DFT results

RuCo (R-3m) by vdW-DF2 (remark: not the ground state; doubtful: it includes the strain energy of another functional's geometry) => formation energy from the elements 0.27 eV atom⁻¹
L11 NiCu (R-3m) by PBEsol => formation energy from the elements 0.01 eV atom⁻¹
ScRbF4 (P4/mbm) by LAK (remark: doubtful: it includes the strain energy of another functional's geometry) => formation energy from the elements -3.95 eV atom⁻¹
In4P3As (Cm) by r2SCAN (remark: doubtful: it includes the strain energy of another functional's geometry) => formation energy from the elements -0.38 eV atom⁻¹
CuTi (P3m1) by PBE => formation energy from the elements 0.09 eV atom⁻¹ [experiment: CuTi (P4/nmm): formation enthalpy = -19.2 kJ/mol (powder, high-temperature calorimetry)]
BiAgO2 (Pmc2_1) by LDA (remark: doubtful: it relaxed to a cell whose proportions differ from the given one's by over 8%) => formation energy from the elements -0.70 eV atom⁻¹
Cr2Ti4Na2O13 (C2/m) by PBE+U => formation energy from the elements -2.86 eV atom⁻¹
Mo2TiNbTe8 (Pmm2) by rVV10 => formation energy from the elements -0.29 eV atom⁻¹
ε-tantalum mononitride (P-62m) by PBEsol => formation energy from the elements -1.33 eV atom⁻¹ [experiment: TaN (phase not stated): formation enthalpy = -252.4 kJ/mol (298 K)]
GaInTe3 (C2/m) by SevenNet-0 (machine-learned potential) => formation energy from the elements -0.24 eV atom⁻¹
ScNbO4 (scandium niobate) (Cmmm) by SCAN (remark: doubtful: it includes the strain energy of another functional's geometry) => formation energy from the elements -3.38 eV atom⁻¹
AlPtEuGe2 (Imm2) by r2SCAN (remark: doubtful: it includes the strain energy of another functional's geometry) => formation energy from the elements -0.80 eV atom⁻¹
Pd3CoGeSi3 (Pm) by WC (remark: doubtful: it includes the strain energy of another functional's geometry) => formation energy from the elements -0.55 eV atom⁻¹
Hg6PbSe7 (R3m) by PBE => formation energy from the elements -0.22 eV atom⁻¹
La2TiAlS6 (P4/mmm) by r2SCAN (remark: doubtful: it includes the strain energy of another functional's geometry) => formation energy from the elements -1.76 eV atom⁻¹
SnMg3Pt3Sb (Pmm2) by SevenNet-l3i5 (machine-learned potential) (remark: doubtful: it relaxed to a cell whose proportions differ from the given one's by over 8%) => formation energy from the elements -0.45 eV atom⁻¹
TiAl2BaO6 (R32) by PBEsol => formation energy from the elements -2.77 eV atom⁻¹
ReMoS4 (P-3m1) by PBE+D3(BJ) => formation energy from the elements -0.71 eV atom⁻¹
Zr4S5Se3 (Cm) by SevenNet-0 (machine-learned potential) => formation energy from the elements -1.43 eV atom⁻¹
YHF2 (P4/mmm) by MS2 => formation energy from the elements -2.82 eV atom⁻¹
Fe4YB4 (P4_2/n) by PBE => formation energy from the elements -0.49 eV atom⁻¹
Ti3WSSe7 (P3m1) by rev-vdW-DF2 => formation energy from the elements -0.93 eV atom⁻¹
ZrAl2 (zirconium dialuminide) (Fd-3m) by PBEsol => formation energy from the elements -0.55 eV atom⁻¹ [experiment: ZrAl2 (C14 Laves, MgZn2 type (hP12), P63/mmc): formation enthalpy = -168.9 kJ/mol (298 K, solution calorimetry in liquid Al)]
BiSbI (Cm) by PET-OMAD-S+D3(BJ) (machine-learned potential) => formation energy from the elements -0.29 eV atom⁻¹
Al2Ga2InN5 (R3m) by WC (remark: doubtful: it includes the strain energy of another functional's geometry) => formation energy from the elements -0.90 eV atom⁻¹
WTa3C4 (Pmmm) by revTPSS (remark: doubtful: it includes the strain energy of another functional's geometry) => formation energy from the elements -0.51 eV atom⁻¹
GaInSSe (P-6m2) by rVV10 => formation energy from the elements -0.56 eV atom⁻¹
Mo3TiTe8 (Imm2) by rev-vdW-DF2 => formation energy from the elements -0.32 eV atom⁻¹
Pb2SSe (Amm2) by revPBE (remark: doubtful: it includes the strain energy of another functional's geometry) => formation energy from the elements -0.52 eV atom⁻¹
Rb2Ge2Cl3I3 (Pmmm) by LAK (remark: doubtful: it includes the strain energy of another functional's geometry) => formation energy from the elements -1.21 eV atom⁻¹
CoCuAl6 (P-6m2) by PET-OMat-S (machine-learned potential) => formation energy from the elements -0.17 eV atom⁻¹
BaHg2SnSe4 (I222) by PW91 (remark: doubtful: it includes the strain energy of another functional's geometry) => formation energy from the elements -0.72 eV atom⁻¹